## Cs7 I24 Mn1 Pd4 [Cm]
HSEsol results
crystallographic density D$_{x}$: 5.20 g/cm³
decomposition energy (negative if stable): 45 meV atom⁻¹

## neodymium aluminate perovskite [R$\bar{3}$c]
r2SCAN results
shear elastic modulus: 128 GPa
modulus of elasticity: 318 GPa

## Zn2Sn2As3P [C2], (20-1) surface
r2SCAN+rVV10 results
remark: may be polar
surface energy: 0.99 J/m²

## Au1 La1 O2 [R$\bar{3}$m]
r2SCAN results
formation energy from the elements: -2.37 eV atom⁻¹

## wolframite-type NiMoO4 [P2/c], (11-1) surface
r2SCAN results
surface energy: 0.87 J/m²

## Zr2RuAl3 [P63/mmc]
r2SCAN results
shear elastic modulus: 93 GPa
modulus of elasticity: 230 GPa

## Al1 Mn1 Th1(121) slab [Imma]
r2SCAN results
remark: on (121), next to Mn and Th
r²SCAN co-adsorption energy of adjacent CH$_{4}$ fragments: -0.56 eV

## Al1 Ge1 Li1 Se4 [I$\bar{4}$]
r2SCAN+rVV10 results
magnetic moment: 0.00 μ_B/atom

## monoclinic gallium(III) sulfide
HSE06 results
calculated E$_{g}$^dir: 2.98 eV
calculated electronic band gap E$_{g}$ with SOC included: 2.98 eV
measured: band gap = 3.4 eV, band gap = 3.05 eV (monoclinic, single crystal, 300 K, thermoreflectance)

## C5 Nb3 Ti2(001) slab [Immm]
r2SCAN results
remark: on (001), O next to Ti, H to C and Ti
r2SCAN activation energy for dissociation of adsorbed H$_{2}$O: 0.49 eV
r2SCAN transition-state energy for H$_{2}$O dissociation: -0.148 eV

## Ge1 Hf2(111) slab [I4/mcm]
r2SCAN results
WF: 3.89 eV

## CrRh18Zn10B8 [P4/mbm]
r2SCAN results
mean atomic volume: 12.1 Å³/atom

## Mg2Rh3Sb [P-3m1]
r2SCAN results
shear elastic modulus: 76 GPa
modulus of elasticity: 196 GPa

## stannite-type Cu$_{2}$ZnSiTe$_{4}$
r2SCAN+rVV10 results
crystallographic density D$_{x}$: 5.80 g/cm³
decomposition energy (negative if stable): 11 meV atom⁻¹
crystal binding energy relative to isolated atoms: 3.30 eV atom⁻¹
measured: density = 5.77 g/cm³ (stannite, 300 K, X-ray)

## Ir2 Mn1(311) slab [Cmmm], slab: large
BEEF-vdW, on RPBE's structures results
ΔE$_{ads}$ of O* (DFT, BEEF-vdW): -0.31 eV

## Ho5 In4 Zn1(110) slab [P4/mmm]
RPBE results
nitrogen adsorption energy calculated with the RPBE functional: -1.18 eV

## In1 Se3 Si1 [R$\bar{3}$]
r2SCAN results
crystallographic density D$_{x}$: 4.81 g/cm³
decomposition energy (negative if stable): -32 meV atom⁻¹
crystal binding energy relative to isolated atoms: 3.55 eV atom⁻¹

## Al2 N1 Nb3(110) slab [P4$_{1}$32]
r2SCAN results
surface energy: 2.31 J/m²

## cristobalite-like germanium diselenide [I$\bar{4}$2d]
DD-RSH-CAM with spin-orbit coupling results
calculated band gap: 2.69 eV
measured: GeSe2 (amorphous): optical gap = 2.1 eV (298 K)

## Mg2ZnO3 [P-3m1], gap: HSE06
the Bethe-Salpeter equation (on r2SCAN's bands, from HSE06's gap) results
energy of the lowest optically active exciton (with E$_{g}$ from HSE06): 4.96 eV

## KLaSiSe4 [P21]
DD-r2SCANH with spin-orbit coupling results
calculated band gap: 3.73 eV

## Cu1 Sr3 Zn3(20$\bar{1}$) slab [C2/m]
r2SCAN results
remark: on (20−1), C next to Sr, H to Cu and Sr
r2SCAN activation energy for dissociation of adsorbed CH$_{4}$: 1.24 eV
r2SCAN E$_{act}$ for surface dissociation of CH$_{4}$ (gas-phase initial state): 1.14 eV
r2SCAN transition-state energy for CH$_{4}$ dissociation: 1.14 eV

## CuGe15Te8Se8 [P1]
r2SCAN results
mean atomic volume: 26.1 Å³/atom

## Be1 Mg1 P4 Sn2(213) slab [I$\bar{4}$]
r2SCAN+rVV10 results
remark: may be polar
surface energy: 1.07 J/m²